DFT results

rSCAN gives Ta2S5 [I4/mmm] a theoretical band gap of 0.00 eV.
PBEsol predicts that TaWMo3P5 [P3m1] (-0.8% biaxial strain in the (10-10) plane) has a theoretical band gap of 0.00 eV.
rSCAN predicts that AlCNi3 [Pm-3m] (-2.25% biaxial strain parallel to (001)) has a theoretical band gap of 0.00 eV.
PBE0@PBE gives LuBiAl2O6 [Fm-3m] (at 9 gigapascals) a theoretical band gap of 4.85 eV.
r2SCAN predicts that FeNiN [P4/mmm] (+1% biaxial strain parallel to (001)) has a theoretical band gap of 0.00 eV.
HSE06 predicts that a sheet of ZrSe2 has a theoretical band gap of 1.20 eV.
PBE gives vanadium monoxide (VO) [I4/mmm] ([110], [001] shear strain component = +1.8%) a theoretical band gap of 0.00 eV.
MS2 gives zinc-blende Si0.5Ge0.5 a theoretical band gap of 0.96 eV. In the lab, Si0.5Ge0.5 (alloy, amorphous) shows an optical gap of 1.43 eV (film, hydrogenated a-Si,Ge:H, about 50 at.% Ge, magnetron sputtered, Tauc plot).
PBE0@PBE predicts that Al3P2As [P3m1] has a theoretical band gap of 2.65 eV.
PBEsol gives In2AlN3 [P3m1] a theoretical band gap of 0.30 eV.
HSE06 predicts that YIn4N5 [I4/mmm] (keeping the YSc4N5 lattice) has a theoretical band gap of 1.43 eV.
r2SCAN predicts that ordered SrZr0.5Ti0.5O3 [Fm-3m] has a theoretical band gap of 2.93 eV.
PBE gives HfGeTi2O8 [P422] (at 5 gigapascals) a theoretical band gap of 0.55 eV.
AM05+SOC predicts that cubic perovskite barium titanate has a theoretical band gap of 1.70 eV. Experiment gives it a band gap of 3.41 eV (thermal gap from high-temperature equilibrium conductivity (above 600 C), conductivity minimum vs PO2).
HSE06 gives hafnium silicate (HfSiO4) [Cmmm] a theoretical band gap of 3.56 eV. As measured, HfSiO4 (amorphous) has a band gap of 6.0 eV.
GW (G0W0 from PBE) gives ordered Sn0.25Si0.75 [P-4m2] a theoretical band gap of 0.70 eV.
LDA gives Hf4S2Se3Te3 [P3m1] a theoretical band gap of 0.00 eV.
LDA gives MgSiSb2 [Pna21] a theoretical band gap of 0.82 eV.
PBEsol predicts that AgCo2 [P-3m1] has a theoretical band gap of 0.00 eV.
PBE0@PBE gives Cd2ZnS3 [P3m1] (keeping the Cd2ZnSe3 lattice) a theoretical band gap of 2.44 eV.
PBE0@PBE predicts that potassium tungstate (K2WO4) [C2/m] (+1.6% biaxial strain parallel to (001)) has a theoretical band gap of 6.94 eV.
PBE+D3 gives Ga6Se5S [Cm] a theoretical band gap of 0.87 eV.
GW (G0W0 from PBE) gives rutile (titanium dioxide) (-1% biaxial strain parallel to (001)) a theoretical band gap of 3.17 eV. Experimentally, unstrained TiO2 (rutile, P42/mnm) has a band gap of 3.0 eV.
RPBE gives thiospinel tricobalt tetrasulfide (+2.25% biaxial strain parallel to (001)) a theoretical band gap of 0.00 eV.
HSE06 predicts that ordered InP0.2As0.8 [I-4m2] (+1.5% biaxial strain parallel to (001)) (remark: doubtful: the step to a band edge, which was taken from another method's bands, may not hold here) has a theoretical band gap of 0.00 eV.
PBEsol gives a sheet of HfSe2 (+1% biaxial strain in its plane) a theoretical band gap of 0.57 eV.
PBE+D3(BJ) predicts that CsHgSb [P63/mmc] has a theoretical band gap of 0.00 eV.
PBEsol predicts that a freestanding sheet of ordered WTe0.75S1.25 (+1.5% in-plane biaxial strain) has a theoretical band gap of 0.00 eV.
PBEsol predicts that ordered ZnS0.8Se0.2 [I-4m2] has a theoretical band gap of 1.81 eV.
HSE06 gives Mg2TiSiO6 [R3] (+1.6% biaxial strain parallel to (10-10)) a theoretical band gap of 5.12 eV.
LDA (VWN) gives Hf2TiNb2N5 [Immm] (+1.5% biaxial strain parallel to (010)) a theoretical band gap of 0.00 eV.
PBE+D3 gives Sr2ZnTeO6 [C2/m] a theoretical band gap of 1.53 eV. Measurements on it find a band gap of 4.14 eV (powder, 298 K, diffuse reflectance).